Computed values

Calculations on BaLa2ZnSe5 (space group Pnma) with r²SCAN+rVV10 yield a cell volume per atom of 28 Å3/atom.

Calculations on SiPSe (space group P2₁) with r²SCAN+rVV10 yield a cell volume per atom of 24 Å3/atom.

Calculations on (AsF₅)₁₅(PF₅) (space group P6̄m2) with rev-vdW-DF2 yield a cell volume per atom of 15 Å3/atom.

With r²SCAN+U, we obtain for LaCeAl₂O₆ (space group R32) a cell volume per atom of 11 Å3/atom.

Calculations on GdYBiSc₃O₆(O₂)₃ (space group P1) with r2SCAN yield a cell volume per atom of 12 Å3/atom.

With r²SCAN+rVV10, we obtain for tetragonal BiOI a cell volume per atom of 25 Å3/atom. Experiment gives it a volume of 24.34 Å³/atom (295 K, diffraction).

With r2SCAN, we obtain for La7YZr6N14 (space group R-3) a cell volume per atom of 15 Å3/atom.

With PBEsol, we obtain for Zr5Cd4 (space group P4/mmm) a cell volume per atom of 21 Å3/atom.